{"formula": "LiTiO2", "sg": "I41/amd", "case": "(100) surface, 10.2 Å film", "xc": "PBEsol", "remark": "doubtful: it includes the strain energy of another functional's geometry", "surface energy γ [J m⁻²]": 1.14}
{"formula": "SrI2", "sg": "Pnma", "case": "iodine-site tellurium (3-fold site), 1 in 16", "xc": "PBE", "M_tot per cell [μ_B]": 1}
{"formula": "MoN", "sg": "P63/mmc", "case": "neutral N vacancy, under -0.8% of biaxial strain in the (0001) plane, 32-atom cell", "xc": "PBEsol", "mean outward relaxation of the nearest neighbours around the defect [Å]": -0.004, "maximum host-atom displacement [Å]": 0.049}
{"formula": "Pb4SSe2Te", "sg": "C2/m", "case": "(100) surface, 21.3 Å film", "xc": "PBE", "remark": "doubtful: it includes the strain energy of another functional's geometry", "surface energy γ [J m⁻²]": 0.37}
{"formula": "MgSn2GeO4", "case": "sheet", "xc": "r2SCAN", "mean distance to the closest neighbouring atom [Å]": 2.054, "geometric thickness (center to center of the outermost atoms) [Å]": 2.129, "lattice parameter along the a axis [Å]": 5.306, "average distance from Sn to its 4 nearest neighbors [Å]": 2.217, "average distance from Ge to its 4 nearest neighbors [Å]": 2.064}
{"formula": "W2S3Se", "sg": "Cm", "case": "sheet, 2 layers", "xc": "LDA", "remark": "doubtful", "electron affinity [eV]": 3.84}
{"formula": "Al4PAs3", "sg": "Cm", "case": "(010) surface, 10.0 Å film", "xc": "PBE", "electron affinity [eV]": 4.54}
{"formula": "post-perovskite CaIrO3", "case": "neutral missing oxygen atom (4-fold site), 30-atom cell", "xc": "PBE", "electronic DOS in a window of about ±0.4 eV centered on the Fermi energy [states/eV per atom]": 0.518, "spin polarisation in the vicinity of the Fermi level [%]": -8.95, "max. atomic spin moment m_s [μ_B]": 0.354}
{"formula": "(111) Ag3Zn surface", "sg": "Pm-3m", "case": "4.6 Å film", "xc": "PBE", "theoretical electronic band gap [eV]": 0.00}
{"formula": "Zn3S2Se", "sg": "Cm", "case": "Cl substituting for Se (site 2 of 2), 1 in 6", "xc": "LDA", "remark": "doubtful: it includes the strain energy of another functional's geometry", "ΔE_sub [eV]": 1.12}
{"formula": "(111) Pd surface", "case": "6.7 Å film", "xc": "r2SCAN", "workfunction [eV]": 5.23, "experiment": "work function = 5.55 eV ((111) face)"}
{"formula": "ordered Hf0.5Ti0.5S2", "sg": "P3m1", "case": "titanium-site vanadium, 1 in 4", "xc": "vdW-DF-cx", "remark": "doubtful: it includes the strain energy of another functional's geometry", "ΔE_sub [eV]": 1.75}
{"formula": "Ge7Si", "sg": "R3", "case": "Sb substituting for Ge (site 2 of 3), 1 in 28", "xc": "rev-vdW-DF2", "electronic DOS in a window of about ±0.4 eV centered on the Fermi energy [states/eV per atom]": 0.245}
{"formula": "WGeSi", "sg": "C2/m", "case": "(100) surface, 8.0 Å film", "xc": "r2SCAN", "workfunction [eV]": 4.60}
{"formula": "PbF4", "sg": "I4/mmm", "case": "ultrathin sheet, 2 layers", "xc": "r2SCAN+D3(BJ)", "E_vac − E_VBM [eV]": 11.20}
{"formula": "SnSi5C6", "sg": "P3m1", "case": "neutral Si vacancy (site 5 of 5), 36-atom cell", "xc": "PBE", "mean outward relaxation of the nearest neighbours around the defect [Å]": 0.294, "maximum host-atom displacement [Å]": 0.331}